Calculated properties

Cu3ZnO4 [Pmm2]; PBEsol; DOS near E_F (about ±0.2 eV) 0.527 states/eV per atom
TiMo3Te8 [P-6m2, hexagonal]; r2SCAN+rVV10; theoretical VBM–CBM gap 0.0 eV
Mg2HgSTe2 [P3m1, trigonal]; RPBE; hole effective mass (harmonic mean over directions) 0.217 m0
MgPb3O4 [I4mm, tetragonal], +2.25% (001) biaxial strain; PBE; theoretical direct band gap 2.066 eV
Cu2ZnSiO4 [P-3m1, trigonal]; PBE; formation energy from the elements -1.0 eV/atom
Ga5AlSb6 [Cm, monoclinic]; PBE; mean atomic volume 31 Å³ per atom
MgAgAs-type LuNiSb, +1.2% (111) biaxial strain; PBE0; theoretical VBM–CBM gap 0.9 eV
CdZnSe2 [P3m1, trigonal]; PET-OMat-S (machine-learned potential); lowest zone-centre optic mode frequency (negative when imaginary) 42.27 cm-1
HfZr4O10 [R-3m, rhombohedral], under 5 GPa pressure; r2SCAN+D3(BJ)-ATM; m_e* 0.91 m0
GaAlO3 [R32, rhombohedral]; PBEsol; mean atomic volume 9 Å³ per atom
Si2COS [Cc], -1.6% uniaxial strain along [010]; PBEsol; a 9.346 Å; b-axis lattice constant 6.076 Å; c lattice constant 5.453 Å; ρ 2.497 g/cm^3; average nearest-neighbor distance ⟨d_NN⟩ 1.783 Å; min. O–1NN distance 1.641 Å
Nb; MACE-MPA-0 (machine-learned potential); C11 233.3 GPa; C12 120.2 GPa; C44 -16.71 GPa [experiment: C11 246 GPa (cubic, single crystal, 298 K), C12 139 GPa (bcc, single crystal), C44 28.73 GPa (bcc, single crystal, 300 K)]
LiCuBr2 [P-4m2, tetragonal], +1.5% (001) biaxial strain; PBE+D3 (remark: doubtful: it relaxed to a cell whose proportions differ from the given one's by over 8%); mean atomic volume 22 Å³ per atom
α-NaFeO2-type SrHfN2 [R-3m, rhombohedral]; rev-vdW-DF2; mean atomic volume 14 Å³ per atom
ZnHgSTe [R3m, rhombohedral], in the CdHgSTe lattice; SCAN; theoretical VBM–CBM gap 0.0 eV
SnSSe, 2D sheet; HSE06 (remark: doubtful); ionisation energy 6.6 eV
RbAlH4 [I-4m2, tetragonal]; MACE-MPA-0 (machine-learned potential); mean atomic volume 17 Å³ per atom
WMo3O12 [Pm, monoclinic], applied [100]–[001] shear of +1.8%; rev-vdW-DF2; m_e* 0.89 m0
Mg3CdZn2O6 [P3m1, trigonal], +2% (0001) biaxial strain; SevenNet-l3i5 (machine-learned potential); strain energy 5.054 meV/atom; average in-plane stress (tensile positive) 2.986 GPa
Zr3Si3N8 [Pm]; MACE-MPA-0 (machine-learned potential); formation energy from the elements -1.1 eV/atom
Ga5Al3Se8 [P3m1, trigonal], ε_biax = +2% in the (0001) plane, all other strains zero; r2SCAN+rVV10; m_e* 0.54 m0
Cd2AsCl [P3m1, trigonal]; PBE+D3(BJ) (remark: doubtful); arithmetic mean of the Voigt and Reuss shear moduli 4.70 GPa; Young's modulus E in the Hill approximation 13.42 GPa; C11 54.53 GPa; C12 49.81 GPa; C13 17.55 GPa; C33 31.03 GPa
LiBi [P4/mmm]; PBEsol (remark: without LO-TO splitting); ω_max(Γ) 270 cm-1
Hf3TiO8 [P-4m2, tetragonal], in the Hf3ZrO8 lattice; SCAN; theoretical VBM–CBM gap 2.6 eV
Ga7AlP3As5 [Cm], -1.6% biaxial strain in the (001) plane; PBEsol; a 12.88 Å; b-axis lattice constant 3.883 Å; c lattice constant 13.79 Å; ρ 4.794 g/cm^3; average nearest-neighbor distance ⟨d_NN⟩ 2.375 Å; min. As–1NN distance 2.413 Å
GePb3C3Sn [R3m]; PBE; DOS near E_F (about ±0.2 eV) 0.382 states/eV per atom
CSi3 [P3m1, trigonal]; PBEsol; DOS near E_F (about ±0.2 eV) 0.222 states/eV per atom; mean carrier speed at the Fermi energy 5.243 10⁵ m/s
Li8TiO6 [R-3, rhombohedral]; LDA; mean atomic volume 8 Å³ per atom
wurtzite ZnSe [P6_3mc, hexagonal], +3% (0001) biaxial strain; Stillinger-Weber (force field); mean atomic volume 24 Å³ per atom [experiment: unstrained ZnSe (P63mc): volume 22.39 Å³/atom (diffraction)]
PbI2, sheet; HSE06@PBE; theoretical VBM–CBM gap 3.2 eV
cubic perovskite CsPbF3, ε_[001] = -1%, uniaxial; CHGNet 0.3.0+D3(BJ) (machine-learned potential); strain energy 0.701 meV/atom; uniaxial tensile stress (negative in compression) -0.894 GPa
SnPtSe4, 2D sheet, +1.2% in-plane uniaxial strain perpendicular to the shortest lattice vector; LDA; electron affinity (EA) 4.8 eV